Calculated properties

Within HSE06, a neutral Mo-on-Ru antisite (next to 3 Mo, 8 Ru and 1 W) in ordered W0.5Mo0.5Ru3 in P-3m1, no. 164 (48-atom cell) is found to have a DOS near E_F (about ±0.4 eV) of 0.779 states/eV per atom.
Within r2SCAN, a VMo4(010) slab in C2/m, no. 12 (8.7 Å film) is found to have a specific surface energy of 3.05 J m-2.
CaPd2GeP in Fmm2, no. 42 was studied in PBEsol+DMFT, where its calculated energy band gap equals 0.00 eV.
Within r2SCAN, Li substituting for Cu (next to 2 Al, 6 Cu and 4 Pt) in Pt4Cu5Al in P-1 (1 in 15) is found to have a DOS near E_F (about ±0.4 eV) of 0.351 states/eV per atom.
Within r2SCAN, Ag2Cu4Al in R3m, no. 160 is found to have an a of 2.738 Å, a c of 44.67 Å, a mass density of 8.536 g/cc, an average nearest-neighbor distance of 2.579 Å and a shortest nearest-neighbor distance of 2.498 Å.
a CuClI(100) slab in P-1, no. 2 (12.0 Å film) was studied in MVS, where its DOS near E_F (about ±0.2 eV) equals 0.987 states/eV per atom.
Within r2SCAN, a MgSc2O(11-20) slab in R3m, no. 160 (8.0 Å film) is found to have an average nearest-neighbor distance of 2.371 Å, a slab thickness between the outermost nuclei of 6.530 Å and a shortest nearest-neighbor distance of 2.016 Å.
The (110) surface of Ta5Pt in C2/m (12.7 Å film) was studied in r2SCAN+SOC (remark: doubtful: it includes the strain energy of another functional's geometry), where its specific surface energy equals 2.95 J m-2.
a Fe2CoGe(110) slab in F-43m, no. 216 (8.0 Å film) was studied in r2SCAN+rVV10, where its calculated energy band gap equals 0.00 eV.
Cd5ZnS5Te in P3m1, no. 156 was studied in PBEsol, where its calculated HOMO-LUMO gap equals 0.000 eV.
Within HSE06, the (311) surface of L12 Fe3Pt in Pm-3m (6.6 Å film) (remark: doubtful: it includes the strain energy of another functional's geometry) is found to have a specific surface energy of 1.86 J m-2.
an InGa2P2Sb(010) slab in Cm, no. 8 (4.1 Å film) was studied in r2SCAN+D4+SOC (remark: doubtful: it includes the strain energy of another functional's geometry), where its specific surface energy equals 0.62 J m-2.
A 2D form of WMo2S6 in Cm, no. 8 (4 layers) was studied in LDA (remark: doubtful), where its E_vac − E_CBM equals 4.78 eV.
A neutral Ta vacancy in TaWMo2 in P4/mmm, no. 123 (32-atom cell, from the pure elements) was studied in r2SCAN+SOC, where its ΔE_f equals 5.04 eV.
The (001) surface of AgAuTe in C2/m (22.2 Å film) was studied in HSE06, where its DOS near E_F (about ±0.2 eV) equals 0.099 states/eV per atom.
Experimentally, AgCNS (C2/c) has a band gap of 3.4 eV (powder, nanostructure, diffuse reflectance). Within r2SCAN+rVV10, a Zn substitutional on Ag in orthorhombic AgCNS in Pnnm, no. 58 (1 in 8) is found to have a calculated largest energy gap near the Fermi level of 2.112 eV and a calculated HOMO-LUMO gap of 0.000 eV.
Within r2SCAN0, a Gd substitutional on Ca in calcium metastannate (CaSnO3) in R-3, no. 148 (25% Gd) (remark: doubtful) is found to have a net μ_spin per cell of 7 Bohr magnetons and a maximum site-projected spin moment of 6.950 Bohr magnetons.
In4GaAl3N8 in Pm was studied in DD-r2SCANH, where its calculated largest energy gap near the Fermi level equals 2.480 eV and its calculated HOMO-LUMO gap equals 2.480 eV.
RbZnInAs2 in C2/m was studied in r2SCAN+D4+SOC, where its CBM effective mass equals 0.13 m₀.
An Al substitutional on Nb in lithium niobite (LiNbO2) (1 in 8) was studied in HSE06 (remark: doubtful: it includes the strain energy of another functional's geometry), where its energy of substitution equals 2.64 eV.
The (100) surface of TiV2N in P4/nmm (6.0 Å film) was studied in r2SCAN+D3(BJ)-ATM, where its DOS near E_F (about ±0.2 eV) equals 1.006 states/eV per atom.
Within r2SCAN, Li2TlAsI6 in R-3, no. 148 is found to have a calculated energy band gap of 2.15 eV.
The (110) surface of BaInP in P4/nmm (9.6 Å film) was studied in r2SCAN, where its calculated energy band gap equals 0.00 eV.
A neutral O vacancy in K3NiO2 in P41212 (24-atom cell, from the pure elements) was studied in r2SCAN+rVV10 (remark: doubtful: it includes the strain energy of another functional's geometry), where its ΔE_f equals 5.01 eV.